Calculated properties

In₃GaAsSb₃ in #160 by MS0 => mean atomic volume 31.9 Å^3/atom
InGa3P3As in R3m by DFT (r2SCAN) => mean atomic volume 22.2 Å^3/atom
InAlN2 in I-42d, -1.5% uniaxial strain along [001] by SevenNet-0 (machine-learned potential) => mean atomic volume 13.0 Å^3/atom
Mn₃FeNi₂ in #123 by SevenNet-l3i5 (machine-learned potential) (remark: doubtful: it relaxed to a cell whose proportions differ from the given one's by over 8%) => mean atomic volume 11.5 Å^3/atom
HfPtAuCu in #119 by DFT (r2SCAN) => mean atomic volume 16.0 Å^3/atom
AgInSe2 in R-3m by DFT (r2SCAN) => mean atomic volume 22.6 Å^3/atom [measured: AgInSe2 (I-42d): volume 27.00 Å³/atom (diffraction)]
Cs₃Rb₅S₄ in #6 by HISS+SOC => mean atomic volume 37.6 Å^3/atom
ZrPtS₃Te in #156, -1% biaxial strain in the (0001) plane by r2SCAN+rVV10+SOC => mean atomic volume 22.7 Å^3/atom